{"compound": "tetragonal In5Ga3N8", "space_group": "P-4, tetragonal", "method": "GFN1-xTB (tight binding)", "cell volume per atom [Å3/atom]": 15}
{"compound": "trigonal Sc5BN6", "space_group": "P3m1, trigonal", "method": "DFT (PBEsol)", "cell volume per atom [Å3/atom]": 13}
{"compound": "trigonal TaNbC", "space_group": "P-3m1, trigonal", "system": "+0.75% biaxial strain in the (11-20) plane", "method": "PET-OMat-S (machine-learned potential)", "cell volume per atom [Å3/atom]": 14}
{"compound": "trigonal Zn2SSe", "space_group": "P3m1, trigonal", "system": "-3.6% biaxial strain in the (0001) plane", "method": "Stillinger-Weber (force field)", "cell volume per atom [Å3/atom]": 21}
{"compound": "chalcopyrite silver gallium selenide", "space_group": "I-42d, tetragonal", "system": "-1.2% biaxial strain in the (001) plane", "experimental value": "unstrained AgGaSe2 (I-42d): volume 24.42 Å³/atom (diffraction)", "method": "DFT (PBE)", "cell volume per atom [Å3/atom]": 26}
{"compound": "SnGe4STe4", "space_group": "R3m", "system": "+1% uniaxial strain along [11-20]", "method": "rev-vdW-DF2", "cell volume per atom [Å3/atom]": 27}
{"compound": "B2NAs", "space_group": "P-4m2", "system": "-1.5% uniaxial strain along [001]", "method": "DFT (PBE)", "cell volume per atom [Å3/atom]": 10}
{"compound": "TaMo3Se8", "space_group": "Imm2", "system": "-1% biaxial strain in the (010) plane", "method": "PBE+D3(BJ)", "cell volume per atom [Å3/atom]": 20}
{"compound": "tetragonal Cu2CdPbTe4", "space_group": "I-42m, tetragonal", "method": "DFT (PBE)", "cell volume per atom [Å3/atom]": 32}
{"compound": "trigonal Si3Ge2Sn", "space_group": "P3m1, trigonal", "method": "DFT-LDA", "cell volume per atom [Å3/atom]": 22}
{"compound": "MoCrC2Se2", "space_group": "P2/m", "method": "SevenNet-0 (machine-learned potential)", "cell volume per atom [Å3/atom]": 15}
{"compound": "ZrO2", "space_group": "Pbcn", "experimental value": "ZrO2 (P21/c): volume 11.74 Å³/atom (diffraction)", "method": "DFT (PBE)", "cell volume per atom [Å3/atom]": 13}
{"compound": "BaSnTe2", "space_group": "R-3m", "method": "DFT (PBEsol)", "cell volume per atom [Å3/atom]": 37}
{"compound": "orthorhombic RhCu", "space_group": "Cmmm, orthorhombic", "method": "DFT-LDA", "cell volume per atom [Å3/atom]": 13}
{"compound": "cubic YPtSb (yttrium platinum antimonide)", "space_group": "F-43m, cubic", "system": "+1% biaxial strain in the (001) plane", "experimental value": "unstrained YPtSb (F-43m): volume 23.05 Å³/atom (diffraction)", "method": "DFT (PBE)", "cell volume per atom [Å3/atom]": 24}
{"compound": "orthorhombic Mg2Zn3O5", "space_group": "Imm2, orthorhombic", "system": "+1.5% biaxial strain in the (010) plane", "method": "r2SCAN meta-GGA", "cell volume per atom [Å3/atom]": 12}